First-principles data

We ran HSE06@PBE on Sn6S5Se in P-3m1, #164 and found that its calculated band gap is 0.2 eV.

We ran HSEsol on TlBGaAl2As5 in R3m, #160 and found that its calculated band gap is 0.0 eV.

We ran LDA on CoPdCuIn in F-43m (on the lattice of CoNiCuIn) and found that its calculated band gap is 0.0 eV.

We ran revTPSS on InAlN2 in R3m (+1.6% uniaxial strain along [0001]) and found that its calculated band gap is 0.2 eV. As measured, Al0.5In0.5N (alloy, wurtzite, P63mc) has an optical gap of 2.56 eV (film, sputtered on sapphire, degenerate n-type 10^20-10^21 cm-3, Burstein-Moss shifted).

When Ag3Au in Pmmn, #59 (+2.4% strain along [010], no Poisson relaxation) is calculated with PBE, the calculated band gap is 0.0 eV.

We ran PBE on TiZrMo2N4 in Pmm2, #25 and found that its calculated band gap is 0.0 eV.

We ran LDA on defect chalcopyrite cadmium gallium selenide in I-4, #82 (-3% (001) biaxial strain, out-of-plane dimension fixed) and found that its calculated band gap is 1.4 eV. When unstrained CdGa2Se4 (I-4) is measured, the band gap is 2.43 eV.

We ran PBEsol+D3(BJ) on Bi3Ga2In in I-4m2, #119 and found that its calculated band gap is 0.0 eV.

When Mo2S3Se in P3m1 is calculated with PBE+rVV10L, the calculated band gap is 0.9 eV. In experiments on Mo2S3Se (alloy, P63/mmc), the optical gap is 1.79 eV (1 layer, photoluminescence).

When a 2D sheet of ScSbSeTe2 (uniaxially strained by +1% along a shortest lattice vector, transverse dimensions unchanged) is calculated with PBE (remark: doubtful: the k-points may have missed a band edge, or a crossing of bands), the calculated band gap is 0.8 eV.

We ran GW (G0W0 from PBE) on cubic germanium monosulfide in Fm-3m, #225 (remark: doubtful: the step to a band edge, which was taken from another method's bands, may not hold here) and found that its calculated band gap is 0.0 eV. When GeS (Pnma) is measured, the band gap is 1.6 eV.

When AlGaSb2 in R3m, #160 (-2.25% strain along [0001], no Poisson relaxation) is calculated with PW91+SOC (remark: doubtful: the gap is so narrow that the bands may be crossed or inverted), the calculated band gap is 0.0 eV.

We ran HSEsol on a 2D sheet of GeSe (germanium selenide) (with the lattice vectors of GeTe) and found that its calculated band gap is 1.2 eV.

When Ba2FeNbO6 (barium iron niobate) in I4/mmm, #139 is calculated with r2SCAN, the calculated band gap is 0.9 eV.

We ran PBEsol on Sn2PbBaO6 in P4/mmm, #123 ([100]–[001] shear strain: +1.2%) and found that its calculated band gap is 1.1 eV.

We ran HSEsol on Li2SbNbO6 in P4/mmm, #123 and found that its calculated band gap is 2.6 eV.

When MoHfGaAlO8 in Cm, #8 (+1.2% (010) biaxial strain) is calculated with HSE06@PBE, the calculated band gap is 3.5 eV.

We ran PBEsol on FeSnH2 in Cmmm, #65 (with the lattice vectors of TiFeH2) (remark: doubtful) and found that its calculated band gap is 0.0 eV.

When Nb2LiNaO6 in R3, #146 (-0.8% strain applied along the [0001] axis) is calculated with optB88-vdW, the calculated band gap is 3.3 eV.

When Mo2Se3Te in P3m1, #156 (-2.4% (0001) biaxial strain) is calculated with GW (G0W0 from LDA), the calculated band gap is 1.0 eV. When Mo2Se3Te (alloy, P63/mmc) is measured, the optical gap is 1.42 eV (1 layer, photoluminescence peak).

We ran r2SCAN on Li2SrHfGe2 in P-62m and found that its calculated band gap is 0.0 eV.

We ran PBE on Co2Ir in P3m1, #156 (-3% (0001) biaxial strain) and found that its calculated band gap is 0.0 eV.

We ran r2SCAN on WHfO5 in Pmc2_1, #26 and found that its calculated band gap is 0.9 eV.

We ran LDA on NbPI in P-6m2, #187 (with the lattice vectors of NbPBr) and found that its calculated band gap is 0.0 eV.